DFT results

compound	symmetry	experiment	method	atomic volume [Å³/atom]
tetragonal ordered Sn<sub>0.25</sub>Ge<sub>0.5</sub>Si<sub>0.25</sub>	No. 122	-	r2SCAN	24.6
hexagonal Zr<sub>6</sub>CuBi<sub>2</sub>	No. 189	-	r2SCAN+rVV10	22.2
L21 Ni<sub>2</sub>HfAl	-	-	r2SCAN	13.8
Fe6Sn6Tb	Cmcm	volume = 17.22 Å³/atom (diffraction)	r2SCAN	17.5
monoclinic AgMgInSe<sub>3</sub>	No. 8	-	r2SCAN	27.5
LaCrO4	P21/c	-	r2SCAN+U	13.7
triclinic Cu<sub>5</sub>Zn<sub>6</sub>V<sub>6</sub>O<sub>26</sub>	No. 2	-	r2SCAN+U	11.6
TiW3N4	Pm-3m	-	r2SCAN	10.0
tetragonal Ta<sub>4</sub>NbGe<sub>3</sub>	No. 140	-	r2SCAN	16.5
rock-salt BaO	Fm-3m	-	r2SCAN	21.3
rhombohedral Sr<sub>2</sub>TeI<sub>2</sub>	No. 166	-	HSE06+D3	39.7
orthorhombic BiCoO<sub>3</sub>	No. 62	-	r2SCAN	10.9